Computed values

Ba4SnTeS4 (P1) by r2SCAN+rVV10 → computed least direct gap 1.79 eV
ZnGe5As2 (P-4m2) by HSE06 hybrid DFT → computed least direct gap 0.07 eV, density 5.24 g/cm³, energy above competing phases 21 meV/atom
Ge4AsTe4 (Cm) by HSE06 hybrid DFT → computed least direct gap 0.70 eV
CsAsO3 (P21/c) by r2SCAN meta-GGA → computed least direct gap 4.44 eV
Tb4Ti3O12 (P-1) by HSE06 hybrid DFT (remark: 4f levels left out) → computed least direct gap 4.44 eV
ordered K0.5Na0.5NbSe2 (P-3m1) by HSE06 hybrid DFT → computed least direct gap 1.42 eV
Tl4SiS4 (Cc) by HSEsol → computed least direct gap 2.76 eV, computed band gap with spin-orbit coupling 2.17 eV, density 6.59 g/cm³, energy above competing phases -24 meV/atom [observed: Tl4SiS4 (monoclinic): density = 6.59 g/cm³ (calculated from lattice parameters, X-ray); Tl4SiS4 (phase not stated): band gap = 2.2 eV]
SnGe3Se4 (R3) by B3LYP → computed least direct gap 2.18 eV, computed band gap with spin-orbit coupling 2.02 eV, density 4.50 g/cm³, energy above competing phases 32 meV/atom
BiScO4 (I-4m2) by HSE06 hybrid DFT → computed least direct gap 3.16 eV, density 6.07 g/cm³, energy above competing phases 87 meV/atom
B2P2O7F2 (P-1) by HSE06 hybrid DFT → computed least direct gap 9.25 eV
ZnGa2GeN4 (Pmn21) by HSE06 hybrid DFT → computed least direct gap 3.23 eV [observed: ZnGa2GeN4 (alloy, P63mc): band gap = 3.02 eV]
Pt2HfO6 (Pnnm) by HSE06 hybrid DFT → computed least direct gap 2.40 eV